Computed values

Measurements on unstrained MoP (P-6m2) find a volume of 14.35 Å³/atom (diffraction). With rSCAN, we obtain for hexagonal MoP [P-6m2] (+1.2% biaxial strain in the (0001) plane) an average volume per atom of 14.7 Å3/atom.
Calculations on orthorhombic YScAl2N4 [Pmmm] with AM05 yield an electron effective mass m* of 0.21 m_e.
Calculations on rhombohedral In [R-3m] with r²SCAN yield an electronic density of states near the Fermi level (within about 0.4 eV) of 0.417 states/eV per atom.
Calculations on monoclinic As4Sb2STe8 [C2/m] with r²SCAN+rVV10 (remark: doubtful: the gap is so narrow that the bands may be inverted) yield an electron effective mass m* of 0.12 m_e.
With r²SCAN, we obtain for monoclinic AlIn5SbAs5 [Pm] an E_form of -0.38 eV per atom.
With GGA-PBEsol, we obtain for monoclinic Na5AlSe2S2 [P21] an average volume per atom of 23.5 Å3/atom.
With r²SCAN, we obtain for orthorhombic GaBO2S [Ima2] a hole effective mass m_h* harmonically averaged over directions of 3.334 m_e.
With GGA-PBEsol, we obtain for rhombohedral Li2Mn3GaO8 [R-3m] (at 12 GPa) an electronic density of states near the Fermi level (within about 0.4 eV) of 0.208 states/eV per atom, a degree of spin polarisation around E_F of -99.44 % and a largest local spin magnetic moment μ_spin of 2.473 μ_B.
Calculations on corundum V2O3 [R-3c] (+1.5% biaxial strain in the (0001) plane) with LDA (remark: doubtful) yield an electronic density of states near the Fermi level (within about 0.2 eV) of 0.460 states/eV per atom and a degree of spin polarisation around E_F of 27.04 %.
In the lab, unstrained SiO2 (P3121) shows a volume of 12.56 Å³/atom (diffraction). With PET-MAD-S 1.6 (machine-learned potential), we obtain for α-quartz SiO2 [P3221] (-1.2% biaxial strain in the (0001) plane) an average volume per atom of 12.4 Å3/atom.
With GGA-PBE, we obtain for orthorhombic CdSiO3 [Pmn21] an electron effective mass m* of 0.43 m_e.
Calculations on rhombohedral PbMgS2 [R3m] with LDA yield an average volume per atom of 27.5 Å3/atom.